First-principles data

formula, space group, system, lab value, theory, remark, result
BeCd₄S₅, I4̄, -, -, BLYP, -, calculated electronic band gap 1.58 eV
C₂H₄P₄, Cc, -, -, vdW-DF3-opt1, -, hole effective mass (harmonic mean over directions) 1.374 m0
La₃LuSc₂O₉, P3m1, -3% biaxial (0001) strain at constant perpendicular cell length, -, HSE, -, electron band mass 1.59 m0
Mg₂RuCu, P4/mmm, -, -, r2SCAN-L, -, calculated electronic band gap 0.00 eV
Bi₂Sb₄SeTe₈, Cm, +3.6% biaxial (001) strain at constant perpendicular cell length, -, HSE06+D3, -, ⟨dNN⟩ 2.996 Å; shortest center-to-vertex distance in the Sb coordination polyhedron 2.704 Å; distance from antimony to the furthest atom in its first coordination sphere 3.302 Å
Nb₅Mo, P4/mmm, -, -, MACE-MPA-0 (machine-learned potential), -, softest optical mode frequency at q = 0 (negative if unstable) 52.38 cm-1
V6TeSe, P3, at 12 GPa, -, r²SCAN, -, lattice parameter along the a axis 6.663 Å; cell parameter along the c axis 8.155 Å; volumetric mass density 8.139 g/cm³; ⟨dNN⟩ 2.411 Å; shortest center-to-vertex distance in the V coordination polyhedron 2.328 Å; distance from vanadium to the furthest atom in its first coordination sphere 3.007 Å
MgY₃Al₂, P4/mmm, -, -, PET-MAD-S 1.6 (machine-learned potential), -, volume 24.8 Å³ per atom
LaFe₂Ge, P6₃/mmc, -, -, GGA-PBEsol, -, net magnetization 0.61 μB/atom
MgHgZn₂Se₂S₂, Cm, -, -, r²SCAN, -, Voigt–Reuss–Hill shear modulus 22.03 GPa; VRH Young's modulus 58.92 GPa; VRH Poisson's ratio 0.337; polycrystalline longitudinal sound velocity 4.190 km/s; transverse acoustic velocity vT in polycrystalline form 2.076 km/s
CFN, Imm2, at 1 GPa, -, mTASK, -, calculated electronic band gap 8.57 eV
Sr₃TiAl₂O₉, P3̄m1, +3% strain applied along the [0001] axis, -, vdW-DF3-opt1, -, electronic density of states near the Fermi level (within about 0.4 eV) 0.568 states/eV per atom
Cu₂CdGeSe₂Te₂, Fmm2, -2.4% strain applied along the [100] axis, -, PET-OMat-S (machine-learned potential), -, elastic strain energy 2.680 meV atom⁻¹; uniaxial tensile stress (negative in compression) -1.331 GPa
Sr4Mg5La, P4/mmm, -, -, GGA-PBEsol, -, softest optical mode frequency at q = 0 (negative if unstable) 42.05 cm-1
Ba4SbTe2I, I4/mmm, -, -, GGA-PBEsol, -, volume 42.6 Å³ per atom
NbI₅, P1̄, at a pressure of 6 GPa, -, HSE12, -, calculated smallest valence-to-conduction band gap at the same k-point 1.084 eV
In₄N₂PAs, Pm, -, -, r²SCAN, -, volume 20.6 Å³ per atom
ZrTiC, R3m, -, -, GGA-PBEsol, -, electronic density of states near the Fermi level (within about 0.4 eV) 0.505 states/eV per atom
CrSi₂, P4/mmm, -, -, HSE, not the ground state, net magnetization 0.64 μB/atom
LaSbS, P4/nmm, -, -, vdW-DF3-opt2, doubtful: it includes the strain energy of another functional's geometry, formation energy -1.72 eV atom⁻¹
Eu2BiSb2, Immm, -, -, PET-OMat-S (machine-learned potential), -, bulk modulus B 40 GPa
TaNbC₂, P6̄m2, -, -, r²SCAN, -, electronic density of states near the Fermi level (within about 0.2 eV) 0.351 states/eV per atom
Pb5S2SeTe2, I4mm, -, -, AK13, -, electron band mass 0.51 m0
HfCo2Sn, Fm-3m, on the lattice of TiCo2Sn, "unstrained HfCo2Sn (Fm-3m): saturation moment per atom = 0.5025 μB (polycrystal, SQUID magnetometry)", GGA-PBEsol, -, net magnetization 0.44 μB/atom
BaYFe₂O₅, P4/mmm, -, -, r²SCAN, not the ground state, net magnetization 0.98 μB/atom
Ti₄Ir₂Si₃Ge, Amm2, -, -, HSE, -, electronic density of states near the Fermi level (within about 0.4 eV) 0.314 states/eV per atom
Tl₂Te, P3̄m1, -, -, PET-OMAD-S (machine-learned potential), -, Voigt–Reuss–Hill shear modulus 13.70 GPa; VRH Young's modulus 34.15 GPa; elastic stiffness coefficient c11 41.30 GPa; elastic stiffness coefficient c12 12.08 GPa; elastic stiffness coefficient c13 16.53 GPa; elastic stiffness coefficient c33 30.04 GPa
V₃Fe₂Pt, P3m1, -, -, OFR2, doubtful, net magnetization 0.41 μB/atom
ScRhGaAl₄, P4/mmm, -, -, GGA-PBEsol, -, bulk modulus B 107 GPa
InAl₃P₂SbAs, Cm, ε_biax = -2% in the (100) plane, -, PET-MAD-S 1.6+D3(BJ) (machine-learned potential), -, elastic strain energy 9.060 meV atom⁻¹; ⟨σ∥⟩ (tension positive) -3.088 GPa
Ti₃MnPt₁₂, Im3̄m, at the lattice parameters of MnCr₃Pt₁₂, -, GGA-PBEsol, -, bulk modulus B 291 GPa
LiMnI₄, P2/m, -, -, r²SCAN, -, electronic density of states near the Fermi level (within about 0.2 eV) 0.373 states/eV per atom; spin polarisation of the electronic states near the Fermi level 84.76 %; maximum site-projected spin moment 4.097 μ_B